DFT results

1. Pd2 Ti1 Zn3 (P4mm), Ag_Zn (next to 5 Pd, 1 Ti and 8 Zn), 1 in every 12 substituted: mBEEF density of electronic states g(E) within roughly 0.4 eV on either side of the Fermi level 0.463 states/eV per atom, spin polarization near the Fermi level 9.22 %, net spin magnetic moment per cell 3.089 Bohr magnetons, maximum local spin moment 0.679 Bohr magnetons
2. In1 Pt2 U2 (P4/mbm): LDA (remark: not the ground state) net magnetization 0.60 Bohr magnetons per atom
3. C2 Y1 (C2/m): r2SCAN cell parameter a 5.168 angstrom, cell parameter along the b axis 5.081 angstrom, lattice parameter c 6.132 angstrom
4. B2 PdAl, Pt_Pd, 1 in every 16 substituted: MACE-MPA-0 (machine-learned potential) energy of substitution -0.23 eV
5. ordered CaGa2.5Al1.5 (P-4m2): PBEsol density of electronic states g(E) within roughly 0.4 eV on either side of the Fermi level 0.269 states/eV per atom
6. CaAuZn3 (I4mm), (100) surface, 6.1 Å film: r2SCAN work function φ 3.50 eV
7. ordered In2.5Ga0.5S4 (I-4), neutral V_S (next to 1 Ga and 3 In), 28-site supercell, all Δμ = 0 relative to the elemental phases: LDA (remark: doubtful: it includes the strain energy of another functional's geometry) formation energy 2.11 eV
8. Ag2 Sr1 Zn1 (R-3m): r2SCAN cell parameter a 4.574 angstrom, lattice parameter c 16.07 angstrom
9. Ag1 Ni1 Se3, film with its surfaces parallel to the (010) planes, ~12 Å thick, indexed on the ordered crystal's axes, outermost Se replaced by S: PBEsol net magnetization 0.03 Bohr magnetons per atom
10. Ag2GaBS4 (C2): r2SCAN electron effective mass 0.22 mₑ
11. Ag1 Cu2 Sb2 Sr1 (P-3m1), Ga_Sb, 1 in every 8 substituted: r²SCAN+SOC density of electronic states g(E) within roughly 0.4 eV on either side of the Fermi level 0.358 states/eV per atom
12. Co2 Ga2 Sr1 (P4/nmm), (1 0 0) slab, 8.3-Å-thick slab: r2SCAN (remark: doubtful) work function φ 3.49 eV
13. Cs3AuGe4 (Pmmn), (100) surface, 10.7 Å film: vdW-DF3-opt1 (remark: doubtful: it includes the strain energy of another functional's geometry) surface energy σ 0.36 J m⁻²
14. Al1 W1 (Fd-3m), (0 0 1) slab, 10.9-Å-thick slab: mBEEF surface energy σ 2.70 J m⁻²
15. Mg3 S2 Se1 (Cc), neutral V_Mg (site 3 of 3), 48-atom host supercell: r2SCAN net spin magnetic moment per cell 2 Bohr magnetons, maximum local spin moment 0.489 Bohr magnetons
16. ordered CdS0.25Te0.75 (Pmm2), Cl_S, 1 in every 4 substituted: r2SCAN cell parameter a 4.586 angstrom, cell parameter along the b axis 9.108 angstrom, lattice parameter c 6.342 angstrom, doped-site bond distance d_avg, averaged over the 4 nearest neighbours 2.858 angstrom, volume change per atom 1.908 %
17. Al1 Au1 C2 V4 (P-6m2), (11-20) slab, 7.2-Å-thick slab: HSE06 work function φ 3.93 eV
18. alpha-NiMoO4 (C2/m), Nb_Mo (site 2 of 2), 12.5% Nb substitution: HSE06 computed widest gap in the density of states around EF 2.807 eV, computed highest occupied to lowest unoccupied eigenvalue gap 0.756 eV, net spin magnetic moment per cell 15 Bohr magnetons, maximum local spin moment 1.743 Bohr magnetons [measured: undoped NiMoO4 (monoclinic alpha-NiMoO4, C2/m): band gap = 2.35 eV (powder, UV-Vis absorption)]
19. Po1 Ra1 (Fm-3m), (0 0 1) slab, 14.6-Å-thick slab: HSE12 EA 2.21 eV
20. C1 O2 Ti6 (Pnnm), neutral C_i, 36-atom host supercell: optB88-vdW (remark: doubtful: a label or description may not fit the structure that was computed) density of electronic states g(E) within roughly 0.4 eV on either side of the Fermi level 0.702 states/eV per atom
21. Ba3 Fe2 O9 Y1 (P-3m1): TASK density of electronic states g(E) within roughly 0.4 eV on either side of the Fermi level 0.220 states/eV per atom, spin polarization near the Fermi level 52.06 %, maximum local spin moment 3.342 Bohr magnetons
22. Ti2Al (P-62m), (10-10) surface, 17.3 Å film: HSE06 work function φ 3.48 eV
23. Ga3 Pt5 (Pbam): PET-OMat-S (machine-learned potential) G_VRH 48.52 GPa, isotropic Young's modulus in the Voigt–Reuss–Hill (VRH) scheme 133.6 GPa, Poisson's ratio (Voigt–Reuss–Hill average) 0.377, longitudinal sound speed in the polycrystalline material 3.906 km/s, isotropic aggregate VS 1.739 km/s, Debye temperature derived from elastic moduli 235.2 K
24. Ca2 Mn2 O2 S1 Se1 (P1): r²SCAN+rVV10 maximum local spin moment 3.995 Bohr magnetons